HfCdCu2Se2Te2 (#42), biaxially strained by +1% in the (001) plane, cell otherwise fixed by DFT-PBEsol → ΔE vs. the undeformed cell 1.997 meV/atom, ⟨σ∥⟩ (tension positive) 1.193 GPa
Ge4C (R3m), +3% biaxial strain in the (0001) plane, other dimensions held by DFT-PBEsol → DOS near EF (about ±0.2 eV) 0.127 states/eV per atom, ΔE vs. the undeformed cell 19.11 meV/atom, ⟨σ∥⟩ (tension positive) 5.233 GPa
AlSc3Si2 (#71) by SevenNet-0 (machine-learned potential) → cell volume per atom 18.9 Å³ per atom
scandium orthotantalate (ScTaO4) (#15), biaxially strained by -3.6% in the (001) plane, cell otherwise fixed by DFT-HSE06 → mean nearest-neighbour distance 1.917 Å, distance from scandium to the closest atom in its first coordination shell 2.079 Å, longest Sc bond length in the first coordination shell 2.297 Å
PdSrF6 (#225) by mBEEF → cell volume per atom 20.0 Å³ per atom
AlGa2N3 (#156), at 20 gigapascals by GW (G0W0@HSE06) → calculated smallest direct gap 4.886 eV [measured: AlGa2N3 (alloy, P63mc): band gap = 4.09 eV (film, photoluminescence peak)]
PtTi3Se8 (#164) by DFT (LDA) (remark: doubtful: it includes the strain energy of another functional's geometry) → ΔEf -0.93 eV per atom
SiGe (#12) by DFT-HSE06 → cell volume per atom 21.4 Å³ per atom